DFT results

| compound | space group | system | functional | remark | result | experiment |
|---|---|---|---|---|---|---|
| Co$_3$Pd$_2$Ni$_3$ | Pm | +2% (001) biaxial strain | MACE-MPA-0 (machine-learned potential) | - | energy relative to the unstrained cell 10.20 meV/atom; mean in-plane stress, positive in tension 6.276 GPa | - |
| SnGe$_3$Se$_4$ | Pm | +1% axial strain in the [100] direction | rev-vdW-DF2 | doubtful | hole mass (harmonic mean over directions) 0.349 m_e | - |
| PbFI | - | sheet, -1.5% biaxial strain in its plane | SevenNet-l3i5 (machine-learned potential) | - | energy relative to the unstrained cell 2.035 meV/atom; mean in-plane stress, positive in tension -0.741 N/m | - |
| BaSrZr$_2$O$_6$ | Pmm2 | -2.4% axial strain in the [001] direction | rigid-ion Morse (force field) | - | volume 14 Å³ per atom | - |
| Mg$_3$Se$_2$Te | P3m1 | +0.75% (0001) biaxial strain | WC | - | volume 29 Å³ per atom | - |
| kesterite Cu$_2$ZnSnS$_4$ | - | -1% (001) biaxial strain | PBEsol | - | energy relative to the unstrained cell 1.144 meV/atom; mean in-plane stress, positive in tension -0.870 GPa | - |
| inverse Heusler Mn$_2$CoAl | F$\bar{4}$3m | - | MACE-MPA-0 (machine-learned potential) | - | volume 12 Å³ per atom | - |
| Mn$_2$OS | R$\bar{3}$m | - | PBEsol | doubtful: it includes the strain energy of another functional's geometry | formation energy -0.7 eV per atom | - |
| BaAl$_2$HfO$_6$ | P4/mmm | at a pressure of 7.5 GPa | revPBE | - | electron effective mass 0.53 electron masses | - |
| ScTaO$_4$ | Pnc2 | - | SevenNet-l3i5 (machine-learned potential) | - | bulk modulus 162 GPa | - |
| CaI$_2$ | - | two-dimensional crystal | MACE-MPA-0 (machine-learned potential) | - | formation energy -1.8 eV per atom | - |
| BaSnTi$_2$O$_6$ | I4mm | - | r²SCAN | - | calculated smallest direct gap 2.807 eV | - |
| triclinic Mn2FeMoO6 | P1 | - | PBE+U | - | lattice constant a 5.280 Å; lattice constant b 5.310 Å; lattice constant c 5.582 Å | - |
| Na$_2$CdSnSe$_4$ | I$\bar{4}$2m | at the lattice parameters of Na$_2$CdSnTe$_4$ | PBEsol | - | mean distance to the nearest neighbour 2.813 Å; mean distance from the Se site to its 2 nearest neighbours 2.650 Å | - |
| Co | Fm-3m | at 10 GPa | PBE | - | volume 10 Å³ per atom | Co (Fm-3m) at ambient pressure: volume 11.13 Å³/atom (diffraction) |
| ZrSiO$_4$ | Fmmm | - | PBEsol | - | calculated band gap 4.2 eV | ZrSiO4 (I41/amd): band gap 7.1 eV (estimate from synchrotron-excited luminescence spectra) |
| SiC | P3m1 | +2% axial strain in the [0001] direction | GFN1-xTB (tight binding) | - | volume 11 Å³ per atom | unstrained SiC (R3m): volume 10.33 Å³/atom (diffraction) |
| HgZnSeTe | P3m1 | - | PBE+D3(BJ) | - | formation energy -0.2 eV per atom | - |
| CdGeCS | Pmm2 | - | PBEsol | - | shear modulus (Hill average) 41.29 GPa; Young's modulus (Hill average) 108.7 GPa; Poisson's ratio (Hill average) 0.317; longitudinal speed of sound in a polycrystal 5.337 km/s; transverse speed of sound in a polycrystal 2.763 km/s; elastic Debye temperature 354.1 K | - |
| Hf$_5$S$_2$Se$_8$ | P$\bar{3}$m1 | +3% (0001) biaxial strain | PBE+D3(BJ) | - | energy relative to the unstrained cell 18.16 meV/atom; mean in-plane stress, positive in tension 3.949 GPa | - |
| CaAg | Cmcm | +0.5% (001) biaxial strain | LDA | - | volume 25 Å³ per atom | unstrained CaAg (Cmcm): volume 27.05 Å³/atom (diffraction) |
| Co$_2$NiSi$_6$ | I4/mmm | +1% (100) biaxial strain | PET-OMat-S (machine-learned potential) | - | energy relative to the unstrained cell 1.838 meV/atom; mean in-plane stress, positive in tension 2.215 GPa | - |
| PbHgI$_4$ | R$\bar{3}$m | - | PBE+D3(BJ) | doubtful: the cell is unstable against strain in DFT | elastic constant C11 20.91 GPa; elastic constant C12 22.01 GPa; elastic constant C13 9.28 GPa; elastic constant C33 20.75 GPa; elastic constant C44 1.41 GPa | - |
| TaNb4N5 | Cm | -3% biaxial strain in the (001) plane | PET-MAD-S 1.6 (machine-learned potential) | - | energy relative to the unstrained cell 39.65 meV/atom; mean in-plane stress, positive in tension -20.05 GPa | - |
| TaC | P3m1 | - | PBE | - | density of states within about 0.2 eV of the Fermi level 0.455 states/eV per atom | - |
| ScAl2N3 | P3m1 | +2% biaxial strain in the (0001) plane, other dimensions held | PBE | - | energy relative to the unstrained cell 11.67 meV/atom; mean in-plane stress, positive in tension 7.452 GPa | - |
| TaNbC$_2$ | P$\bar{6}$m2 | at a pressure of 10 GPa | PBE | - | change in volume -3.721 % | - |
| KAu$_3$S$_2$ | C2/m | - | PBEsol+D3(BJ) | - | calculated smallest direct gap 1.219 eV | - |
| GeBiInTe$_4$ | - | two-dimensional crystal, in-plane strain: -1%, biaxial | PBE | - | mean distance to the nearest neighbour 2.985 Å; height between the outermost atoms 10.85 Å; shortest distance from Ge to its first shell of neighbours 2.999 Å; longest distance from Ge to its first shell of neighbours 2.999 Å | - |
| TiHfGe$_2$Si$_2$ | C2 | - | PBE | - | formation energy -0.4 eV per atom | - |
| zircon-type CaCrO$_4$ | - | -1.5% (001) biaxial strain | PBE | - | hole mass (harmonic mean over directions) 4.578 m_e; energy relative to the unstrained cell 2.944 meV/atom; mean in-plane stress, positive in tension -2.002 GPa | - |
| InLiO | P4/mmm | at a pressure of 7.5 GPa | PET-MAD-S 1.6 (machine-learned potential) | - | lowest optical phonon at the zone centre (negative if imaginary) 142.7 cm⁻¹ | - |